Simulation summary

r²SCAN+rVV10 gives MgAuInS2 (#11) a volume of 21 Å³/atom.

r²SCAN+U predicts that ZnNiFeGaO5 (#156) has a volume of 11 Å³/atom.

r2SCAN predicts that TaC (#194) (non-spin-polarized) has a volume of 11 Å³/atom. Experimentally, TaC (Fm-3m) has a volume of 11.04 Å³/atom (diffraction).

r²SCAN+rVV10 gives NbNF2 (#14) a volume of 12 Å³/atom.

HSE06 predicts that KBC2O6 (#122) has a volume of 14 Å³/atom.

r²SCAN+U+rVV10 predicts that MnRuO3(SO4) (P-1) has a volume of 12 Å³/atom.

r2SCAN predicts that CoRu3 (#166) has a volume of 13 Å³/atom.

r2SCAN gives hollandite-type KRu4O8 a volume of 12 Å³/atom. Measurements on it find a volume of 11.75 Å³/atom (diffraction).

HSE06 gives Li2MnNb2O5 (R3m) a volume of 10 Å³/atom.

HSE06 gives BaRh2SiS6 (#2) a volume of 22 Å³/atom.

r2SCAN predicts that SrMgPF (#166) has a volume of 21 Å³/atom.

r2SCAN predicts that Nb7C2 (#139) has a volume of 15 Å³/atom.

r2SCAN predicts that TaF (#2) has a volume of 16 Å³/atom.

r2SCAN gives La5RuSn3 (#193) a volume of 32 Å³/atom.

r2SCAN gives ZrTaN3 (R3c) a volume of 12 Å³/atom.

r²SCAN+rVV10 predicts that YGeRuO6 (#149) has a volume of 12 Å³/atom.

r2SCAN gives romarchite (SnO) a volume of 18 Å³/atom. In experiments on SnO (P4/nmm), the volume is 18.13 Å³/atom (296 K, diffraction).

r2SCAN gives Tl3SnV4O16 (#25) a volume of 13 Å³/atom.

r²SCAN+rVV10 predicts that LaWO5 (#14) has a volume of 13 Å³/atom.

r2SCAN predicts that Fe2Ru3Ga (#123) has a volume of 13 Å³/atom.

r2SCAN gives VO (#221) a volume of 10 Å³/atom. In experiments on VO (Fm-3m), the volume is 8.57 Å³/atom (diffraction).

r2SCAN gives MgW2MoN6 (#63) a volume of 12 Å³/atom.

r²SCAN+rVV10 gives Bi2CoAlO6 (#146) a volume of 11 Å³/atom.

r2SCAN predicts that Ta3Mn3C (#123) has a volume of 15 Å³/atom.

r2SCAN predicts that NiB8 (#12) has a volume of 8 Å³/atom.

r²SCAN+rVV10 predicts that ZnFeAl2Te6 (P-1) has a volume of 32 Å³/atom.

r²SCAN+rVV10 predicts that ZrNbFe2Co2Ga2 (#115) has a volume of 13 Å³/atom.

r²SCAN+rVV10 predicts that VAu5BeSb3 (#69) has a volume of 19 Å³/atom.

r2SCAN predicts that V3In2Sn5 (#12) has a volume of 22 Å³/atom.

r2SCAN predicts that Sn4Ge (#74) has a volume of 33 Å³/atom.

r2SCAN gives GeN (#194) (non-spin-polarized) a volume of 14 Å³/atom.

r2SCAN predicts that Y2Fe2GaGe2Si (#1) has a volume of 18 Å³/atom.